First-principles data

- Ti2AgPtGa2 in P-6m2: SevenNet-l3i5 (machine-learned potential) atomic volume 16.0 Å^3/atom
- La3Ga2 in I4/mmm: r2SCAN lattice parameter a 3.858 angstrom, unit cell dimension c 19.06 angstrom, ρ 6.509 g/cc, average nearest-neighbour interatomic distance 3.219 angstrom, shortest center-to-vertex distance in the La coordination polyhedron 3.192 angstrom, largest La–ligand distance in the first coordination shell 4.059 angstrom
- Cu2BiAlOSe3 in P1: HSE06 calculated bandgap 1.43 eV
- FePd2Cu in Fmmm: optB86b-vdW mean density of states in a window of roughly ±0.4 eV centred on EF 0.637 states/eV per atom, spin polarisation in the vicinity of the Fermi level -57.26 %, maximum site-projected spin moment 3.140 μ_B
- wurtzite-stannite Cu2CdSiS4, -0.75% uniaxial strain parallel to [010]: r2SCAN lowest ω_opt(Γ) (< 0 if imaginary) 51.02 1/cm, relative permittivity εr (electronic contribution, averaged over directions) 6.739, directionally averaged long-wavelength refractive index 2.596
- Sn3Se4Te2 in P3m1, at 3 GPa: r2SCAN+D3(BJ) lowest ω_opt(Γ) (< 0 if imaginary) 24.23 1/cm
- YRhNiB2C in I-4m2: r2SCAN bulk resistivity at room temperature 13.7 μΩ·cm
- cubic calcium ferrate(IV): MS-B86bl mean density of states in a window of roughly ±0.2 eV centred on EF 0.203 states/eV per atom, spin polarisation in the vicinity of the Fermi level -27.31 %, maximum site-projected spin moment 3.019 μ_B [measured: CaFeO3 (Pnma): ordered moment = 3.5 μB (for Fe, the larger of two Fe moments, in a spiral model, at 15 K, by neutron diffraction, on a powder)]
- TaVAu10 in Imm2: PET-OMat-S (machine-learned potential) (remark: not the ground state) compression modulus 146 GPa
- Ba2Ca2Zn2BiAs3 in Cm: MACE-MPA-0+D3(BJ) (machine-learned potential) G_VRH 21.77 GPa, Young's modulus (Voigt–Reuss–Hill average) 56.10 GPa, maximum zone-centre phonon frequency ω_max of the modelled cell 228.7 1/cm, excess enthalpy over a mechanical mixture of Cmc21 BaCaZnBi2 and Cmc21 BaCaZnAs2 39.77 meV atom⁻¹, Poisson's ratio νH in the Hill approximation 0.289, longitudinal sound speed in the polycrystalline material 3.646 km s⁻¹
- B2Al5As4Sb3 in R3m: optB86b-vdW (remark: doubtful: it includes the strain energy of another functional's geometry) formation energy per atom -0.01 eV/atom
- Sr2Ca2Mg2Sb2AsP in Cm: HSE06 formation energy per atom -1.11 eV/atom
- Hg7Se6Te in R3m: HSE06 calculated bandgap 0.00 eV
- FrScTe2 in P63/mmc: rVV10 effective mass of electrons 0.57 m_e
- HfIr2Cu in P4/mmm: optPBE-vdW (remark: without LO-TO splitting) top zone-centre optical mode 196 1/cm
- CaZrCo2 in P4/mmm: r2SCAN lowest ω_opt(Γ) (< 0 if imaginary) 120.3 1/cm
- Be8Se7O in P3m1: vdW-DF3-opt2 atomic volume 15.6 Å^3/atom
- LiCuInAlTe4 in I-4: PET-OMAD-S+D3(BJ) (machine-learned potential) atomic volume 28.1 Å^3/atom
- MgZnCdSe2Te in Cm: WC excess enthalpy over a mechanical mixture of P3m1 MgZn2Se2Te and P3m1 MgCd2Se2Te 0.018 meV atom⁻¹
- PtSeO4 in I-4: B1WC calculated bandgap 2.64 eV
- AgCaScF6 in P3: DD-RSH-CAM calculated bandgap 8.66 eV
- CaLiSb in I4/mmm: r2SCAN (remark: without LO-TO splitting) top zone-centre optical mode 307 1/cm
- zircon-type yttrium arsenate in I41/amd: PET-OMAD-S (machine-learned potential) G_VRH 56.66 GPa, Young's modulus (Voigt–Reuss–Hill average) 148.8 GPa, single-crystal elastic constant C11 232.2 GPa, single-crystal elastic constant C12 44.14 GPa, single-crystal elastic constant C13 90.84 GPa, single-crystal elastic constant C33 307.7 GPa
- InSiO3 in P-31m: PBEsol formation energy per atom -1.98 eV/atom
- CdC2N2Se2 in C2/c: PBEsol effective mass of electrons 1.23 m_e
- BeCd6SeTe6 in R3m: PET-OMat-S+D3(BJ) (machine-learned potential) formation energy per atom -0.29 eV/atom
- K3BAsP in Cc: PBEsol atomic volume 29.1 Å^3/atom
- AlGaO2 in Imm2: PBEsol (remark: doubtful: the cell and its end members may not have kept one structure) excess enthalpy over a mechanical mixture of Immm GaO and Immm AlO -49.60 meV atom⁻¹
- Sc2Fe3Ir in R-3m: r2SCAN net spin moment 1.10 Bohr magnetons per atom
- PdSnTe in F-43m: r2SCAN-L formation energy per atom -0.27 eV/atom
- CdZn4Te5 in R3m: PBEsol atomic volume 29.1 Å^3/atom
- Sc2AlN3 in I4/mmm: r2SCAN calculated bandgap 0.67 eV